First-principles data

PET-OMat-S (machine-learned potential) predicts that GaAuTe₂ (space group R3m) has an elastic constant C44 of 11.60 GPa, a Poisson's ratio (Hill average) of 0.369, a longitudinal speed of sound in a polycrystal of 2.904 km/s, a transverse speed of sound in a polycrystal of 1.322 km/s and an elastic Debye temperature of 139.9 K.
PBEsol gives Co₂Ta (space group Fd3̄m) a volume of 12.2 Å³/atom. Experimentally, Co2Ta (Fd-3m) has a volume of 12.59 Å³/atom (diffraction).
WC predicts that PbSiC2 (space group P3m1) has a computed smallest direct gap of 0.587 eV.
PBEsol predicts that GaInSc₂O₆ (space group P3̄m1) (biaxial ε∥ = +2%, (0001) plane) has a volume of 12.5 Å³/atom.